First-principles data

r²SCAN+rVV10 gives alpha-B$_2$O$_3$ a volume of 8.9 Å3/atom. Experiment gives it a volume of 9.05 Å³/atom (diffraction).